compound, space group, system, experiment, method, remark, result
Al7As4Sb3, R3, -, -, PBEsol, without LO-TO splitting, highest Γ-point phonon frequency 340 cm⁻¹
AgNi2AlTe4, I-42m, in the unit cell of AgZn2AlTe4, -, HSE06, -, calculated Eg 0.00 eV
Ta2TiSi3C6, P3m1, -, -, PET-OMat-S (machine-learned potential), -, compression modulus 186 GPa
MnAg3, Pm-3m, in the unit cell of MnPt3, -, PBEsol, -, elastic modulus C12 186.2 GPa; elastic modulus C44 92.40 GPa; largest local spin magnetic moment μ_spin 3.874 Bohr magnetons; Poisson's ratio (Voigt–Reuss–Hill average) 0.378
L12 Mn3Ge, Pm-3m, +1.6% biaxial strain in the (111) plane, "unstrained Mn3Ge (Pm-3m): ordered moment = 0.87 μB (powder, for Mn, saturation magnetisation per Mn)", LAK, -, density of states within about 0.2 eV of the Fermi energy 0.947 states/eV per atom; average band velocity magnitude at EF 3.166 10⁵ m/s; spin polarization near EF -29.11 %; largest local spin magnetic moment μ_spin 3.463 Bohr magnetons
CdPtSn, F-43m, -, -, HSE06, -, wavenumber of the lowest-lying optical phonon at the Brillouin zone centre (negative if imaginary) 133.8 cm⁻¹
Li4Sr4Bi3Sb, I4mm, uniaxial strain ∥ [100]: +0.75%, -, HSE06, -, calculated Eg 1.20 eV
LuLiSSe, C2/m, -, -, TM, doubtful, hole effective mass mh* harmonically averaged over directions 0.483 m_e